{"formula": "BaNa2HfSe4", "sg": "No. 121", "xc": "r2SCAN", "hole mass (harmonic mean over directions) [m_e]": 0.989}
{"formula": "TiMo3S6Te2", "sg": "No. 156", "case": "biaxially strained by -0.8% in the (0001) plane", "xc": "r2SCAN+D3(BJ)", "strain normal to the (0001) plane [%]": 0.354}
{"formula": "PbCdSSe", "sg": "No. 166", "xc": "PET-MAD-S 1.6 (machine-learned potential)", "lowest optical phonon at the zone centre (negative if imaginary) [cm⁻¹]": 40.57}
{"formula": "Ni3Sb", "sg": "P63/mmc", "case": "at 20 GPa", "xc": "MS1", "volume [Å³/atom]": 11.4, "experiment": "Ni3Sb (Pmmn) at ambient pressure: volume 13.02 Å³/atom (diffraction)"}
{"formula": "IrSb2", "sg": "No. 225", "xc": "OFR2", "density of states within about 0.2 eV of the Fermi level [states/eV per atom]": 0.467, "mean Fermi velocity [10⁵ m/s]": 7.117}
{"formula": "MoNi2", "sg": "P6/mmm", "xc": "EAM (force field)", "bulk modulus [GPa]": 130}
{"formula": "Fe2NiPt", "sg": "No. 123", "xc": "r2SCAN", "magnetic moment [μB/atom]": 1.78}
{"formula": "cadmium pyroniobate", "sg": "No. 12", "xc": "PBEsol", "remark": "doubtful", "electron effective mass [m_e]": 1.33}
{"formula": "DyIBr", "sg": "P21/m", "xc": "HSE06+D3(BJ)", "volume [Å³/atom]": 36.1}
{"formula": "HfZrTiPtS8", "sg": "No. 10", "xc": "rev-vdW-DF2", "remark": "doubtful: the gap is so narrow that the bands may be inverted", "electron effective mass [m_e]": 0.53}
{"formula": "KSnAs", "sg": "No. 186", "case": "biaxially strained by +2% in the (10-10) plane", "xc": "PBEsol", "hole mass (harmonic mean over directions) [m_e]": 0.333, "energy relative to the unstrained cell [meV/atom]": 3.972, "mean in-plane stress, positive in tension [GPa]": 1.020}
{"formula": "LaIrPdSb2", "sg": "P4/nmm", "xc": "SevenNet-0 (machine-learned potential)", "lowest optical phonon at the zone centre (negative if imaginary) [cm⁻¹]": 11.17}
{"formula": "Ag5Te2Se", "sg": "No. 15", "xc": "v2-sregTM", "remark": "doubtful: the average over energy may be far from the value at the Fermi level itself, and can even change the other way", "density of states within about 0.4 eV of the Fermi level [states/eV per atom]": 0.377}
{"formula": "SrScS2", "sg": "No. 123", "xc": "PET-OMat-S (machine-learned potential)", "volume [Å³/atom]": 22.6}
{"formula": "W2RuNi2Si4", "sg": "P3m1", "xc": "r2SCAN", "lattice constant a [Å]": 3.919, "lattice constant c [Å]": 9.949, "density [g/cm³]": 8.765, "mean distance to the nearest neighbour [Å]": 2.389}
{"formula": "TaNb2VN4", "sg": "No. 25", "case": "pressure: 3 GPa", "xc": "PBE0", "calculated band gap [eV]": 0.00}
{"formula": "Bi2VAlO6", "sg": "No. 123", "xc": "r2SCAN", "reflectance at 589 nm [%]": 17.13, "refractive index at 589 nm": 2.371, "extinction coefficient at 589 nm": 0.286, "refractive index at 193 nm": 2.244, "extinction coefficient at 193 nm": 2.180}
{"formula": "Zn3S2Te", "sg": "No. 186", "xc": "GAM", "electron effective mass [m_e]": 0.17}
{"formula": "ZrSiS4", "sg": "I41/a", "xc": "LAK", "remark": "doubtful: it includes the strain energy of another functional's geometry", "formation energy [eV/atom]": -1.08}
{"formula": "ilmenite NiTiO3", "sg": "R-3", "case": "+2% uniaxial strain along [0001]", "xc": "r2SCAN", "largest spin moment on one atom [μB]": 1.648, "energy relative to the unstrained cell [meV/atom]": 2.629, "uniaxial stress, positive in tension [GPa]": 4.523, "experiment": "unstrained NiTiO3 (R-3): ordered moment 2.25 μB (powder, for Ni, neutron diffraction)"}
{"formula": "YRu2Zn3", "sg": "No. 191", "xc": "r2SCAN+rVV10", "volume [Å³/atom]": 16.2}
{"formula": "Hf2Ti2NbN5", "sg": "No. 166", "case": "biaxially strained by +2.4% in the (0001) plane", "xc": "r2SCAN", "volume [Å³/atom]": 11.0}
{"formula": "chalcopyrite copper aluminum diselenide", "case": "ε_[001] = -1%, uniaxial", "xc": "HSE06", "mean transverse strain [%]": 0.410}
{"formula": "Sn2TiSe5S", "sg": "No. 8", "xc": "r2SCAN+D3(BJ)", "mean distance from the Ti site to its 6 nearest neighbours [Å]": 2.556}